paramelaconite (Cu<sub>4</sub>O<sub>3</sub>), uniaxial ε_[100] = +1.5%, ε<sub>⊥</sub> = 0 / HSE06 / largest spin moment on one atom 0.726 μB; vs measured: unstrained Cu4O3 (I41/amd): ordered moment 0.46 μB (single crystal, for Cu, single-crystal neutron diffraction)
rhombohedral RbIn<sub>2</sub>TiCl<sub>6</sub> in No. 146, +1.5% biaxial strain in (0001), no Poisson relaxation / HSE06 (remark: doubtful: the run may have ended in a false, metastable or unconverged electronic or spin state) / calculated band gap 0.00 eV
cubic GeNbF<sub>6</sub> in No. 225 / PBEsol / volume 18.5 Å³ per atom
hexagonal ZnSe (zinc(II) selenide) in No. 186, -2.4% uniaxial deformation along [11-20] / r2SCAN / energy relative to the unstrained cell 3.479 meV/atom / uniaxial stress, positive in tension -2.070 GPa
trigonal MgV<sub>2</sub>O<sub>6</sub> (magnesium metavanadate) in No. 162 / PBEsol / volume 10.1 Å³ per atom; vs measured: MgV2O6 (C2/m): volume 11.28 Å³/atom (diffraction)
orthorhombic Pt<sub>5</sub>Ru in No. 65 / PET-OMat-S (machine-learned potential) / shear modulus (Hill average) 78.25 GPa / Young's modulus (Hill average) 211.7 GPa / Poisson's ratio (Hill average) 0.353 / longitudinal speed of sound in a polycrystal 4.202 km/s / transverse speed of sound in a polycrystal 2.005 km/s / elastic Debye temperature 270.4 K
orthorhombic C<sub>16</sub>H<sub>8</sub>S<sub>3</sub> in No. 19 / r²SCAN+D3(BJ) / hole mass (harmonic mean over directions) 4.540 m_e
tetragonal Ta<sub>6</sub>Mo in No. 139, under biaxial strain of -4.5% in the (110) plane / r2SCAN / volume 17.0 Å³ per atom
hexagonal ZrNi<sub>2</sub>Ge in No. 194, +2.4% biaxial strain in (0001), no Poisson relaxation / PBEsol / density of states within about 0.2 eV of the Fermi level 0.680 states/eV per atom / energy relative to the unstrained cell 20.71 meV/atom / mean in-plane stress, positive in tension 9.437 GPa
PtNb2S6 in C2/m, at 4.5 GPa / r²SCAN+D3(BJ) / density of states within about 0.2 eV of the Fermi level 0.140 states/eV per atom
cubic CsTlNaYCl<sub>6</sub> in No. 216 / GW (G0W0 from PBE) / calculated band gap 6.60 eV
4H-silicon carbide in No. 186, initial space group P63mc / LDA / volume 10.1 Å³ per atom; vs measured: SiC (R3m): volume 10.35 Å³/atom (diffraction)
trigonal SnCl<sub>2</sub>O<sub>3</sub>S<sub>2</sub> in No. 152 / r²SCAN+D3(BJ) / electron effective mass 1.02 electron masses
monoclinic Cs<sub>2</sub>HgSe<sub>2</sub> in No. 12, under biaxial strain of +1.2% in the (001) plane / PBEsol / lattice constant a 16.09 Å / lattice constant b 5.680 Å / lattice constant c 4.678 Å / density 4.854 g/cm³ / mean distance to the nearest neighbour 2.933 Å / shortest distance from Hg to its first shell of neighbours 2.434 Å
monoclinic TaV<sub>3</sub>Co<sub>4</sub>Ge<sub>4</sub> in No. 9 / HSE06 (remark: doubtful: it includes the strain energy of another functional's geometry) / formation energy -0.18 eV per atom
SbGa3Se6 in P21/m, on the lattice of SbAs3Se6 / r²SCAN+D3(BJ) / mean distance to the nearest neighbour 2.453 Å / mean distance from the Ga site to its first shell of neighbours 2.628 Å
monoclinic SrCaPd<sub>2</sub>Al<sub>4</sub>Si<sub>2</sub> in No. 5, under biaxial strain of -1.2% in the (100) plane / HSE06 / calculated band gap 0.00 eV
C22H18N4O6S2 in P21/c, +1.5% uniaxial strain along [100] / LDA (remark: doubtful) / electron effective mass 4.77 electron masses
HfZrS3Se in Pm / SevenNet-0+D3(BJ) (machine-learned potential) (remark: without LO-TO splitting) / highest zone-center phonon 324 cm⁻¹
tetragonal Ta<sub>4</sub>Ru<sub>2</sub>NiAl<sub>9</sub> in No. 99, under biaxial strain of -4.5% in the (001) plane / PBEsol / volume 14.5 Å³ per atom
cubic Kr (krypton) in No. 229, P = 2 GPa / HSE06+BSE / binding energy of the lowest direct exciton 1.227 eV / energy of the lowest bright exciton 7.607 eV / refractive index at 589 nm with excitons 1.622; vs measured: Kr (solid, Fm-3m) at ambient pressure: exciton binding energy 1.5 eV (single crystal, n=1 Frenkel exciton), refractive index 1.367 (at 589 nm, 67 K)
orthorhombic TaWIrPt<sub>5</sub> in No. 38 / HSE06 / density of states within about 0.2 eV of the Fermi level 0.379 states/eV per atom / shear modulus (Hill average) 116.7 GPa / Young's modulus (Hill average) 311.2 GPa / Poisson's ratio (Hill average) 0.333 / longitudinal speed of sound in a polycrystal 4.715 km/s / transverse speed of sound in a polycrystal 2.359 km/s
cubic TaIrCo<sub>4</sub> in No. 216 / HSE06 (remark: doubtful: the run may have ended in a false, metastable or unconverged electronic or spin state) / magnetic moment 1.33 μB per atom
rhombohedral Sc<sub>2</sub>CF<sub>2</sub> in No. 166 / SevenNet-0+D3(BJ) (machine-learned potential) / volume 13.0 Å³ per atom